DFT results

Fe3Sn (Pm-3m, no. 221); TM; net spin moment 1.73 μB/atom; vs experimental value: Fe3Sn (P63/mmc): saturation moment per atom = 1.7 μB (single crystal, 2 K, SQUID magnetometry)
(100)-oriented U2Co2Al surface (P4/mbm, no. 127), slab thickness = 7.0 Å; LDA; net spin moment 0.39 μB/atom
CuB2C8N8 (C2/m, no. 12), atomically thin sheet, 2L; rVV10; net spin moment 0.05 μB/atom
Sc2MnNiO6 (P21/c); PBEsol (remark: not the ground state); net spin moment 0.50 μB/atom
inverse trirutile Cr2WO6; PBEsol (remark: not the ground state); net spin moment 0.67 μB/atom
Zr3VTe8 (R-3m), sheet, 2 layers; r2SCAN (remark: doubtful: the cells may be in different spin or electronic states, so their differences needn't come from the stated change); net spin moment 0.14 μB/atom
(001)-oriented CrSbS3 surface (Pnma, no. 62), slab thickness = 18.8 Å; HSE12; net spin moment 0.60 μB/atom
CoPd, (0001) surface slab, approx. thickness: 8 Å, orientation: {111} (parent cubic basis), substitution: Ru for outermost Pd; PBEsol; net spin moment 0.96 μB/atom